Calculated properties

Sr3GeO in Pnma was studied in GW (G0W0@r2SCAN), where its calculated smallest valence-to-conduction band separation at the same k-point equals 0.99 eV, its quasiparticle renormalization factor Z at the VBM equals 0.74, its Z(CBM) equals 0.75, its calculated band gap in the presence of spin-orbit coupling equals 0.96 eV and its calculated direct gap Eg,dir with spin-orbit coupling included equals 0.96 eV. UO2Cl in Cmcm was studied in HSE, where its calculated smallest valence-to-conduction band separation at the same k-point equals 3.28 eV. Within HSE, beta-CdP2 in P43212 is found to have a calculated smallest valence-to-conduction band separation at the same k-point of 2.30 eV and a calculated band gap in the presence of spin-orbit coupling of 2.13 eV. Experimentally, it has a band gap of 2.02 eV (single crystal, 293 K). Within HSE, Co3MnTe4 in P-43m is found to have a calculated smallest valence-to-conduction band separation at the same k-point of 1.61 eV. KNi2S3 in R-3m was studied in r²SCAN, where its calculated smallest valence-to-conduction band separation at the same k-point equals 0.75 eV. Within HSE, SrY2PtO6 in P21/c is found to have a calculated smallest valence-to-conduction band separation at the same k-point of 4.02 eV, a calculated band gap in the presence of spin-orbit coupling of 3.72 eV and a calculated direct gap Eg,dir with spin-orbit coupling included of 3.92 eV. Within HSE, Sn2TeSe6 in C2/m is found to have a calculated smallest valence-to-conduction band separation at the same k-point of 1.37 eV, a calculated band gap in the presence of spin-orbit coupling of 0.59 eV and a calculated direct gap Eg,dir with spin-orbit coupling included of 1.29 eV. Y3ScO6 in R-3 was studied in GW (G0W0@r2SCAN), where its calculated smallest valence-to-conduction band separation at the same k-point equals 6.80 eV, its quasiparticle renormalization factor Z at the VBM equals 0.77, its Z(CBM) equals 0.84, its calculated band gap in the presence of spin-orbit coupling equals 6.79 eV and its calculated direct gap Eg,dir with spin-orbit coupling included equals 6.79 eV. Within r2SCAN+rVV10, C14H11CsO4 in C2/c is found to have a calculated smallest valence-to-conduction band separation at the same k-point of 4.01 eV. Ba2PuO2(PO4)2 in C2/m was studied in HSE, where its calculated smallest valence-to-conduction band separation at the same k-point equals 3.12 eV. MgMn2(BO3)2 in R3 was studied in r2SCAN+U, where its calculated smallest valence-to-conduction band separation at the same k-point equals 3.75 eV. Within HSE, K2NaPbF8 in P2/m is found to have a calculated smallest valence-to-conduction band separation at the same k-point of 4.07 eV and a calculated band gap in the presence of spin-orbit coupling of 4.07 eV. Within HSE, MgNiCrO(PO4)2 in Pnma is found to have a calculated smallest valence-to-conduction band separation at the same k-point of 2.46 eV. Within HSE, BaMn3(CO3)4 in R32 is found to have a calculated smallest valence-to-conduction band separation at the same k-point of 5.35 eV. Within HSE, CsSrSmBr6 in P-31c (remark: 4f levels left out) is found to have a calculated smallest valence-to-conduction band separation at the same k-point of 5.81 eV. Within HSE, Na2LiCrH6 in Fm-3m is found to have a calculated smallest valence-to-conduction band separation at the same k-point of 5.08 eV. Within HSE, Fe2VS3 in P21/m is found to have a calculated smallest valence-to-conduction band separation at the same k-point of 0.89 eV. monazite-type CaSO4 in P21/c was studied in HSE, where its calculated smallest valence-to-conduction band separation at the same k-point equals 8.21 eV and its calculated band gap in the presence of spin-orbit coupling equals 8.21 eV. K6CoSe4 in P63mc was studied in HSE, where its calculated smallest valence-to-conduction band separation at the same k-point equals 2.67 eV. C14H15Br2NO in P-1 was studied in HSE, where its calculated smallest valence-to-conduction band separation at the same k-point equals 4.85 eV and its calculated band gap in the presence of spin-orbit coupling equals 4.77 eV. Within HSE, FrTaF6 in R-3 is found to have a calculated smallest valence-to-conduction band separation at the same k-point of 8.67 eV, a calculated band gap in the presence of spin-orbit coupling of 7.77 eV and a calculated direct gap Eg,dir with spin-orbit coupling included of 7.84 eV. Within r2SCAN+U, FeSnF6 in P-1 is found to have a calculated smallest valence-to-conduction band separation at the same k-point of 1.88 eV and a calculated band gap in the presence of spin-orbit coupling of 1.88 eV. Within r²SCAN, LiHg2GaS4 in I-42m is found to have a calculated smallest valence-to-conduction band separation at the same k-point of 1.39 eV and a calculated band gap in the presence of spin-orbit coupling of 1.37 eV. NaGdCoWO6 in P21 was studied in r2SCAN+U, where its calculated smallest valence-to-conduction band separation at the same k-point equals 2.93 eV and its calculated band gap in the presence of spin-orbit coupling equals 2.82 eV.